DFT results

At the TPSS level, Ba2TiRuO6 (P4/mmm) (-1% biaxial strain in the (001) plane) (remark: doubtful) shows a largest atomic spin magnetic moment of 0.703 Bohr magnetons.

At the PBE level, Sc4TiMn24 (I-43m) shows a largest atomic spin magnetic moment of 0.880 Bohr magnetons.

At the r2SCAN level, MgCdCr3O8 (P63mc) shows a largest atomic spin magnetic moment of 2.240 Bohr magnetons.

At the LDA level, super-tetragonal bismuth ferrite (at p = 2 GPa) shows a largest atomic spin magnetic moment of 3.592 Bohr magnetons. Measurements on BiFeO3 (R3c) find an ordered moment of 3.9 μB (for Fe, give or take 0.2, including the spin that spreads onto neighbouring oxygen, at 5 K, by inelastic neutron scattering, on a single crystal).

According to r2SCAN, wolframite-type nickel tungstate has a largest atomic spin magnetic moment of 1.680 Bohr magnetons. In the lab, it shows an ordered moment of 2.25 μB (for Ni, by neutron diffraction, on a single crystal).

According to r2SCAN, RbKVO3 (Cmcm) has a largest atomic spin magnetic moment of 1.050 Bohr magnetons.

According to r2SCAN, MnCu6Fe2F18 (P321) has a largest atomic spin magnetic moment of 4.570 Bohr magnetons.

At the PBEsol level, Na2CoGeO4 (Pmn21) (+1% equibiaxial strain in (100)) shows a largest atomic spin magnetic moment of 2.492 Bohr magnetons, an elastic strain energy of 1.016 meV per atom and an average in-plane stress (tensile positive) of 1.439 GPa. In the lab, unstrained Na2CoGeO4 (phase not stated) shows an ordered moment of 3 μB (for Co, 1.2 K).

At the PBEsol+U level, cubic LaFeO3 (Pm-3m) (at 7.5 GPa) (remark: doubtful) shows a largest atomic spin magnetic moment of 4.345 Bohr magnetons. In the lab, LaFeO3 (Pnma) at ambient pressure shows an ordered moment of 4.4 μB (for Fe, 110 K, neutron powder diffraction).

According to PBE+U, alpha-manganese selenide (remark: not the ground state) has a largest atomic spin magnetic moment of 4.441 Bohr magnetons.

At the r2SCAN level, monoclinic copper(II) fluoride (P21/c) (ε_[001] = -3%, uniaxial) (remark: not the ground state) shows a largest atomic spin magnetic moment of 0.786 Bohr magnetons. Experimentally, CuF2 (P21/c) has an ordered moment of 0.75 μB (for Cu, at 1.9 K, by neutron diffraction, on a powder).

At the r2SCAN level, Rb2Cr2Al2O7 (P-3m1) shows a largest atomic spin magnetic moment of 2.790 Bohr magnetons.

At the PBEsol level, MgCuAl4O8 (F-43m) (ε_[001] = +1%, uniaxial) shows a largest atomic spin magnetic moment of 0.608 Bohr magnetons, an elastic strain energy of 0.282 meV per atom and a σ_uniaxial (tensile > 0) of 1.143 GPa.

According to rev-vdW-DF2, SbMnO3 (I4mm) has a largest atomic spin magnetic moment of 3.284 Bohr magnetons.

According to r2SCAN, alpha-MnTe (P63/mmc) (-4.5% uniaxial strain along [0001]) has a largest atomic spin magnetic moment of 4.221 Bohr magnetons. In experiments on unstrained MnTe (NiAs type, P63/mmc), the ordered moment is 5 μB (for Mn).

According to PBE+U, Cu5NiF8 (R-3m) has a largest atomic spin magnetic moment of 1.830 Bohr magnetons.